Calculated properties

| compound | symmetry | measured | functional | atomic volume [Å³/atom] |
|---|---|---|---|---|
| SrV2H6 | Fd-3m | - | r2SCAN | 9.8 |
| MnBrCl | #31 | - | r2SCAN+U+rVV10 | 24.1 |
| Hf<sub>2</sub>NiPt | #11 | - | r2SCAN | 17.4 |
| FePS<sub>3</sub> | #12 | volume = 19.57 Å³/atom (diffraction) | r2SCAN | 20.4 |
| ThCoAl | #189 | - | r2SCAN | 18.8 |
| LuOI | #129 | volume = 22.80 Å³/atom (293 K, diffraction) | optB86b-vdW | 22.7 |
| Na<sub>2</sub>ZnTiO<sub>4</sub> | #1 | - | r2SCAN | 13.8 |
| TlLuTe2 | R-3m | - | PBE | 34.3 |
| K<sub>2</sub>PdBrF<sub>3</sub> | #38 | - | r2SCAN+rVV10 | 19.4 |
| TiOSe | #166 | - | r2SCAN | 16.0 |
| SrRu2As2 | I4/mmm | - | PBE | 20.1 |
| BiNi<sub>5</sub>Te<sub>3</sub> | #225 | - | PBEsol | 19.6 |
| CsVCl<sub>2</sub>F | #63 | - | r2SCAN+rVV10 | 24.6 |
| Hf<sub>8</sub>B<sub>2</sub>As<sub>2</sub>Te<sub>5</sub> | #166 | - | r2SCAN+rVV10 | 21.2 |
| LiRuAs | #129 | - | r2SCAN | 16.4 |
| NaCa<sub>3</sub>OsO<sub>6</sub> | #167 | - | r2SCAN | 12.5 |
| Mg<sub>2</sub>Hf<sub>3</sub>Ta<sub>2</sub>O<sub>13</sub> | #1 | - | PBE | 11.2 |
| monoclinic Li<sub>2</sub>CO<sub>3</sub> | - | volume = 9.88 Å³/atom (diffraction) | HSE06 | 9.8 |
| Gd<sub>2</sub>BeB<sub>2</sub>C<sub>2</sub> | #65 | - | r2SCAN | 13.2 |
| Lu<sub>3</sub>TlC | #221 | - | r2SCAN | 21.4 |
| Er4Y3Ir2Po2 | Imm2 | - | r2SCAN | 27.2 |
| ReCoBe | #74 | - | r2SCAN | 10.6 |
| NaVSi2O6 | C2/c | volume = 10.67 Å³/atom (296 K, diffraction) | r2SCAN+U | 10.7 |
| Rb<sub>2</sub>CuInI<sub>6</sub> | #79 | - | r2SCAN+rVV10 | 38.0 |